First-principles data

GGA-PBEsol run on rock-salt ILi finished: cell volume per atom = 25.7 Å³/atom; vs observed: volume = 27.00 Å³/atom (diffraction)
r²SCAN run on intermetallic Li3Ca [Pm-3m, cubic] (remark: doubtful: it includes the strain energy of another functional's geometry) finished: enthalpy of mixing ΔH_mix with respect to pure Fm-3m calcium and Fm-3m lithium = 58.39 meV/atom
LDA (VWN) run on AgBaFS [P4/nmm, tetragonal] finished: electron band mass = 0.34 m₀
GGA-PBEsol run on BLuS3 [R-3c, rhombohedral] finished: ρ_calc = 4.588 g/cm^3, average nearest-neighbor distance ⟨d_NN⟩ = 1.984 Å, a-axis length = 6.065 Å, c-axis length = 19.22 Å, average first-shell bond length around the S site = 1.813 Å
AM05 run on copper palladium hydride Cu2PdH2 [I4/mmm, tetragonal] finished: N(E) within ~0.2 eV of E_F = 0.247 states/eV per atom
LDA run on WC-type HfS [P-6m2, hexagonal] finished: N(E) within ~0.2 eV of E_F = 0.069 states/eV per atom
HSEsol run on C2SiTi [R3m, rhombohedral] finished: calculated minimum vertical band gap = 2.201 eV
GGA-PBEsol run on cubic AsB finished: modulus of rigidity (Hill average) = 127.8 GPa, polycrystalline Young's modulus (Hill) = 294.3 GPa, C11 = 276.6 GPa, C12 = 72.88 GPa, C44 = 148.7 GPa; vs observed: shear modulus = 128 GPa (cubic), Young's modulus = 388 GPa (cubic, single crystal), C11 = 285 GPa (cubic, single crystal, 298 K), C12 = 76 GPa (single crystal, 295 K, picosecond interferometry), C44 = 149 GPa (zinc blende, single crystal, 300 K, picosecond ultrasonics with literature bulk modulus)
GGA-PBEsol run on titanium phosphide TiP [P6_3/mmc, hexagonal] finished: electrical resistivity at 300 K = 29.3 micro-ohm cm
r²SCAN run on ordered Nb0.5Ta0.5Co3 [P-6m2, hexagonal] finished: cell volume per atom = 11.7 Å³/atom
HSE run on rock-salt CaS [Fm-3m] finished: calculated minimum vertical band gap = 4.294 eV; vs observed: smallest direct gap = 5.34 eV
rSCAN run on intermetallic LiPt [P-6m2, hexagonal] finished: calculated energy band gap = 0.00 eV
PET-OMAD-S (machine-learned potential) run on MgGeN2 [R-3m] finished: C44 = 123.6 GPa, isotropic Poisson ratio (VRH) = 0.187, v_L (polycrystal) = 8.501 km s⁻¹, transverse elastic wave velocity in the polycrystal = 5.276 km s⁻¹, Debye temperature derived from elastic moduli = 818.7 K
BLYP run on ordered Ga0.5Al0.5P [P-4m2, tetragonal] finished: electron band mass = 0.59 m₀
GGA-PBEsol run on cristobalite-type BPO4 [I-4], +2% biaxial strain in the (100) plane finished: cell volume per atom = 11.1 Å³/atom; vs observed: unstrained BPO4 (I-4): volume = 10.38 Å³/atom (diffraction)
LDA run on zirconium indium nitride ZrInN2 [P4/nmm, tetragonal], superlattice with 2/2 periodicity finished: cell volume per atom = 12.1 Å³/atom
RPBE run on rock-salt TiN [Fm-3m] finished: N(E) within ~0.2 eV of E_F = 0.444 states/eV per atom, ⟨v_F⟩ = 6.749 10⁵ m/s, isotropically averaged Drude plasma energy = 7.488 eV, ρ × λ (directional average) = 6.147 10⁻¹⁶ Ω m²; vs observed: plasma energy = 7 eV
r²SCAN run on intermetallic TiAl3 [P4/mmm, tetragonal] finished: E_f = -0.18 eV atom⁻¹; vs observed: TiAl3 (DO22, I4/mmm): formation enthalpy = -146.4 kJ/mol, or -0.3793 eV/atom (298 K)
GGA-PBEsol run on zinc-blende AsGa, (001) biaxial strain, ε = -1.5% finished: bulk modulus K = 75 GPa; vs observed: unstrained AsGa (F-43m): bulk modulus = 75.5 GPa
r²SCAN run on Ru3Al [Immm] finished: E_f = -0.17 eV atom⁻¹
GGA-PBEsol run on ordered Sc0.5Al0.5N [P-4m2, tetragonal] finished: frequency of the lowest Γ-point optical mode (negative values denote imaginary frequencies) = 268.9 1/cm, average κ_L at 300 K = 83.30 W/m·K, in-plane (⊥ c) lattice thermal conductivity at 300 K = 96.60 W/m·K, κ_L,c(300 K) = 56.70 W/m·K, direction-averaged lattice contribution to the thermal conductivity at 300 K with every element isotopically pure = 83.36 W/m·K
GGA-PBEsol run on ClHLi2 [P4/mmm, tetragonal] finished: Debye temperature derived from elastic moduli = 574.3 K
GGA-PBE run on GaHPbSi [P3m1, trigonal] finished: frequency of the lowest Γ-point optical mode (negative values denote imaginary frequencies) = -28.85 1/cm
r²SCAN run on tantalum vanadium nitride TaVN [P3m1, trigonal], constrained to the TaNbN lattice finished: N(E) within ~0.2 eV of E_F = 0.539 states/eV per atom, ⟨v_F⟩ = 4.237 10⁵ m/s, isotropically averaged Drude plasma energy = 4.646 eV, ħω_p,ab = 4.557 eV, Drude plasma frequency for light polarized along c = 4.819 eV, ρ × λ (directional average) = 11.12 10⁻¹⁶ Ω m²
GGA-PBEsol run on O3-CoNaO2 [R-3m, rhombohedral] finished: electron band mass = 1.08 m₀
GGA-PBEsol run on intermetallic MgSc [Pm-3m, cubic], constrained to the MgLa lattice finished: electrical resistivity at 300 K = 53.3 micro-ohm cm
GGA-PBEsol run on GePdSi [I-4m2, tetragonal] finished: bulk modulus K = 113 GPa
PBE0@PBE run on calcium magnesium antimonide CaMg2Sb2 [P-3m1, trigonal] finished: calculated energy band gap = 1.99 eV
GFN1-xTB (tight binding) run on Ge5Si [P3m1, trigonal], (11-20) biaxial strain, ε = +1.5% finished: cell volume per atom = 24.4 Å³/atom
GGA-PBEsol run on sodium tin silicide NaSnSi [P4/nmm, tetragonal] finished: bulk modulus K = 32 GPa
LDA run on alpha-Ti finished: N(E) within ~0.2 eV of E_F = 1.063 states/eV per atom, ⟨v_F⟩ = 2.739 10⁵ m/s
LAK run on AlBPSb [P3m1] finished: E_f = -0.15 eV atom⁻¹